When Sb3Se4 in R-3m is calculated with vdW-DF, the electronic density of states near the Fermi level (within about 0.2 eV) is 0.486 states/eV per atom.
When ZrPt<sub>2</sub>Ni in I4/mmm is calculated with DFT-r2SCAN, the electronic density of states near the Fermi level (within about 0.2 eV) is 0.501 states/eV per atom, the average Fermi velocity is 3.804 10⁵ m/s, the modulus of rigidity (Hill average) is 90.43 GPa, the Young's modulus (Voigt–Reuss–Hill average) is 238.6 GPa, the second-order elastic constant C<sub>11</sub> is 290.9 GPa and the second-order elastic constant C<sub>12</sub> is 184.4 GPa.
When FeB in Cmcm is calculated with r2SCAN-L, the electronic density of states near the Fermi level (within about 0.2 eV) is 0.729 states/eV per atom, the average Fermi velocity is 2.914 10⁵ m/s, the DOS spin polarization near E<sub>F</sub> is -43.46 % and the max. atomic spin moment m<sub>s</sub> is 1.463 μ_B. In experiments on FeB (Pnma), the ordered moment is 1.1 μB (for Fe, 4 K, magnetisation).
We ran DFT (LDA) on PS2 in P-3m1 and found that its electronic density of states near the Fermi level (within about 0.2 eV) is 0.330 states/eV per atom, its average Fermi velocity is 6.462 10⁵ m/s, its modulus of rigidity (Hill average) is 29.70 GPa, its Young's modulus (Voigt–Reuss–Hill average) is 75.55 GPa, its second-order elastic constant C<sub>11</sub> is 178.6 GPa and its second-order elastic constant C<sub>12</sub> is 71.82 GPa.